First-principles data

Q: What does r2SCAN+U give for cubic ordered Zr0.5Ti0.5F3 (space group Fm-3m, No. 225)?
A: The calculated least direct gap is 1.52 eV.

Q: What does HSE06+D3 give for triclinic TaYF8 (space group P-1, No. 2)?
A: The calculated least direct gap is 7.46 eV and the density is 5.49 g/cm³.

Task: estimate the HSE06 result for triclinic LiAgSn2F10·2H2O (space group P1, No. 1).
Answer: calculated least direct gap 4.46 eV and calculated band gap with spin-orbit coupling 4.28 eV

Q: What does HSE06 give for orthorhombic CoK2O3 (space group Cmce, No. 64)?
A: The calculated least direct gap is 3.12 eV.

Task: estimate the r2SCAN+rVV10 result for MgWMo2Se6 (space group Cmcm).
Answer: calculated least direct gap 0.48 eV

Task: estimate the HSE06 result for In4C3PH11F12 (space group Cm).
Answer: calculated least direct gap 3.98 eV and calculated band gap with spin-orbit coupling 3.75 eV

Q: What does r2SCAN+U+rVV10 give for monoclinic WV2O7 (space group P21/c, No. 14)?
A: The calculated least direct gap is 1.08 eV.

Experimentally, NbLaO4 (monoclinic fergusonite, C2/c) has a band gap of 4.35 eV (powder, UV-vis diffuse reflectance). Experimentally, NbLaO4 (monoclinic, C2/c) has a density of 5.906 g/cm³ (powder, X-ray density, XRD unit cell).
Task: estimate the r2SCANh result for monoclinic NbLaO4 (space group P21/c, No. 14).
Answer: calculated least direct gap 4.71 eV, density 5.98 g/cm³ and energy above competing phases 27 meV/atom

Q: What does HSE06 give for orthorhombic OsGaO4 (space group Cmmm, No. 65)?
A: The calculated least direct gap is 1.07 eV.

Task: estimate the HSE06 result for AlTiTaO6 (space group P21212).
Answer: calculated least direct gap 4.31 eV and calculated band gap with spin-orbit coupling 4.21 eV

Q: What does HSE06 give for cubic ordered ZnTe0.75Se0.25 (space group P-43m, No. 215)?
A: The calculated least direct gap is 2.03 eV and the calculated band gap with spin-orbit coupling is 1.76 eV.

Q: What does HSEsol give for CsIn(AsO4)F (space group Pna21)?
A: The calculated least direct gap is 4.95 eV, the density is 4.96 g/cm³ and the energy above competing phases is -26 meV/atom.